compound; space group; system; measured; theory; remark; result
RhGaS; Pmn21; +2% uniaxial strain along [010]; -; DFT-PBEsol; -; theoretical Eg^dir 0.520 eV
Zn2PN3; Cmc21; +2% biaxial strain in the (010) plane; -; B1WC; -; theoretical Eg^dir 4.635 eV
InAl3As4; P-43m; +1.6% uniaxial strain along [001], other dimensions held; -; DD-r2SCANH; -; theoretical Eg^dir 2.199 eV
CuIn2PSe2; I-4m2; under 8 GPa; -; sX-LDA; -; theoretical Eg^dir 1.201 eV
bismuth orthoarsenate (BiAsO4); I4_1/a; -1.5% (110) biaxial strain; -; DFT-HSE06; -; theoretical Eg^dir 4.482 eV
potassium metaniobate (KNbO3); Amm2; under +3.38% shear between [001] and [100]; -; HISS; -; theoretical Eg^dir 5.240 eV
Ga2SSe2; I4_1md; -; -; TASK; -; theoretical Eg^dir 3.242 eV
lutetium disilicate (Lu2Si2O7); C2/m; +1.5% (100) biaxial strain; unstrained Lu2Si2O7 (C2/m): optical gap 7.15 eV (10 K, exciton peak in synchrotron VUV luminescence excitation); DD-RSH-CAM+SOC; -; theoretical Eg^dir 8.666 eV
Ca2AgAs; Fm-3m; -; -; PBE0; doubtful: the k-points may have missed a band edge, or a crossing of bands; theoretical Eg^dir 0.699 eV
CsMgAs; P4/nmm; -; -; DFT-r2SCAN; -; theoretical Eg^dir 1.615 eV
stannic sulfide (SnS2); Fd-3m; under +1.8% shear between [001] and [110]; unstrained SnS2 (CdI2 type, P-3m1): smallest direct gap 2.88 eV (single crystal, forbidden direct transitions, optical absorption); HISS; -; theoretical Eg^dir 2.495 eV
tetragonal Ru2Ge3; -; under 3 GPa; Ru2Ge3 (tetragonal high-temperature phase, P-4c2) at ambient pressure: band gap 0.34 eV (high-temperature phase, gap derived from resistivity, resistivity vs temperature); MN12-SX; -; theoretical Eg^dir 1.220 eV
Sc3In3GaN7; R3m; -; -; DFT-PBEsol; -; theoretical Eg^dir 1.361 eV
CsRbYInO4; P2/m; -; -; DFT (LDA); -; theoretical Eg^dir 2.558 eV
Ga6PAs4Sb; P3m1; -; -; HISS; -; theoretical Eg^dir 0.743 eV
RbKCaSnO4; P2/m; -1.5% (001) biaxial strain; -; r2SCAN+rVV10+SOC; -; theoretical Eg^dir 2.938 eV
LiNaO; P4/nmm; -; -; DFT-HSE06; -; theoretical Eg^dir 3.584 eV
ordered Mg0.8Zn0.2O; I4/mmm; under 9 GPa; -; DD-r2SCANH; -; theoretical Eg^dir 7.580 eV
cubic BAs; F-43m; +1% biaxial strain in the (110) plane; unstrained BAs (F-43m): smallest direct gap 4.12 eV (298 K, ellipsometry); DFT-HSE06; -; "theoretical Eg^dir 3.935 eV; energy relative to the unstrained structure 3.114 meV per atom; half-trace of the in-plane stress tensor (compression negative) 3.699 GPa"
CaZnSSe; Pmm2; -; -; DFT-HSE06; -; theoretical Eg^dir 2.761 eV
BaAgAuSe2; Cmme; lattice fixed to that of BaAgAuS2; -; DFT-PBEsol; doubtful: the gap is so narrow that the bands may be crossed or inverted; theoretical Eg^dir 0.252 eV
Fr2TlGaCl6; Fm-3m; lattice fixed to that of Fr2TlInCl6; -; DFT-HSE06; -; theoretical Eg^dir 4.422 eV
N2S3O2; C2/c; under 4 GPa; -; RS-DDH; -; theoretical Eg^dir 2.355 eV
LaAlTe2; Pm; -; -; DFT (LDA); -; theoretical Eg^dir 0.515 eV